* PbCdSe2 (#187): DFT-LDA (remark: doubtful: it includes the strain energy of another functional's geometry) E_f -0.20 eV atom⁻¹
* Sn3Al (#187): PET-OMat-S (machine-learned potential) E_f 0.14 eV atom⁻¹
* Cu2CdSnO4 (P-31m): DFT-LDA (remark: doubtful: it includes the strain energy of another functional's geometry) E_f -1.15 eV atom⁻¹
* cubic perovskite strontium hafnium oxide: DFT (PBE) E_f -3.29 eV atom⁻¹; vs experiment: SrHfO3 (Pnma): formation enthalpy = -1784 kJ/mol (298 K, Kubaschewski's thermochemical tables)
* Hf4NbC5 (#166): WC (remark: doubtful: it includes the strain energy of another functional's geometry) E_f -1.01 eV atom⁻¹
* Sc5In2GaN8 (Cm): PET-OMAD-S+D3(BJ) (machine-learned potential) E_f -1.38 eV atom⁻¹
* RbFeAs3O9 (#188): PBE+U E_f -1.75 eV atom⁻¹
* In3GaN4 (Pm): DFT (PBE) E_f -0.02 eV atom⁻¹
* CuAlSn2O6 (R3): r2SCAN meta-GGA (remark: doubtful: it includes the strain energy of another functional's geometry) E_f -1.82 eV atom⁻¹
* ordered Ta0.5Nb0.5As0.5P0.5 (#7): PET-OMat-S (machine-learned potential) E_f -0.75 eV atom⁻¹
* Mg2Pb3As3 (#99): MACE-MPA-0 (machine-learned potential) E_f 0.01 eV atom⁻¹
* TaMoB4 (#47): DFT-LDA E_f -0.53 eV atom⁻¹
* RhCo2Ni (P3m1): DFT-LDA (remark: doubtful: it includes the strain energy of another functional's geometry) E_f 0.12 eV atom⁻¹
* cubic spinel CuRh2O4: r2SCAN meta-GGA (remark: doubtful: it includes the strain energy of another functional's geometry) E_f -0.77 eV atom⁻¹
* Bi4Sb2STe8 (#12): r²SCAN+rVV10 E_f -0.24 eV atom⁻¹
* Cs2PdAuF6 (#225): DFT (PBEsol) (remark: doubtful: it includes the strain energy of another functional's geometry) E_f -1.97 eV atom⁻¹